First-principles data

Compound & Space group & System & Method & Remark & Result & measured \\
\hline
SnInPt$_{2}$Ba & P$\bar{1}$ & neutral Sn on the In site (SnIn), 30-atom cell, from the pure elements & rev-vdW-DF2 & doubtful: it includes the strain energy of another functional's geometry & energy of formation -0.11 eV & - \\
Pb$_{6}$S$_{2}$TeSe$_{3}$ & Cm & - & DFT-r2SCAN & - & G$_{Hill}$ 25.35 GPa; E$_{Hill}$ 63.45 GPa; ω$_{max}$(Γ) of the simulation cell 196.7 1/cm; ΔH$_{mix}$ relative to Pb$_{3}$STe$_{2}$ (P$\bar{3}$m1) and Pb$_{3}$SSe$_{2}$ (P$\bar{3}$m1) 6.469 meV/atom; Poisson's ratio (Hill) 0.251; speed of sound (longitudinal, polycrystalline) 3.112 km/s & - \\
PbSe & P6$_{3}$/mmc & - & DFT-r2SCAN & - & atomic volume 29.6 Å3/atom & PbSe (Fm-3m): volume = 28.45 Å³/atom (120 K, diffraction) \\
NiTmSb & F$\bar{4}$3m & (110) surface plane, 4.4 Å film & DFT-r2SCAN & doubtful: the cell isn't fully relaxed & E$_{vac}$ − E$_{F}$ 3.27 eV & - \\
In$_{2}$S$_{3}$ & R$\bar{3}$c & Au replacing In (AuIn), 1 in 12 & SevenNet-0 (machine-learned potential) & - & energy of substitution 2.00 eV & - \\
Zr4S7Se & P3m1 & Hf substituting for Zr (site 2 of 4), 1 in 12 & r2SCAN+D3(BJ) & - & lattice constant a 3.680 Å; c-axis length 23.53 Å; avg. dopant–NN distance (6 neighbors) 2.593 Å; change in average atomic volume -0.184 % & - \\
In$_{3}$Zr & - & film, in (100) orientation,, about 11 Å thick, with Pb for the outermost In & DFT-r2SCAN & - & density of states within about 0.2 eV of the Fermi energy 0.492 states/eV per atom & - \\
Hf3Ti4C2N5 & R3m & Zr substituting for Hf (site 2 of 3), 11.1% Zr & r2SCAN+SOC & - & density of states within about 0.4 eV of the Fermi energy 0.328 states/eV per atom & - \\
IrIBr$_{2}$ & C2 & - & rev-vdW-DF2 & - & hole effective mass (harmonic mean over directions) 1.760 m_e & - \\
Al$_{4}$AuPt$_{3}$Y$_{2}$ & P$\bar{4}$m2 & Cu replacing Pt (CuPt) (4-fold site), 1 in 12 & DFT-r2SCAN & - & lattice constant a 4.219 Å; c-axis length 10.43 Å; avg. dopant–NN distance (4 neighbors) 2.530 Å; change in average atomic volume -0.289 % & - \\
In$_{3}$Se$_{4}$ & C2/m & (110) surface plane, 11.4 Å film & r2SCAN-L & - & computed VBM–CBM gap 0.00 eV & In3Se4 (phase not stated): optical gap = 0.55 eV (approximate, self-doped n-type) \\
MnMo$_{4}$B$_{2}$Si & Fmmm & Re replacing Mo (ReMo), 1 in 16 & DFT-r2SCAN & not the ground state & density of states within about 0.4 eV of the Fermi energy 0.533 states/eV per atom; spin polarisation near the Fermi level 17.63 %; total spin magnetic moment of the cell 11.25 Bohr magnetons; largest atomic spin magnetic moment 2.761 Bohr magnetons & - \\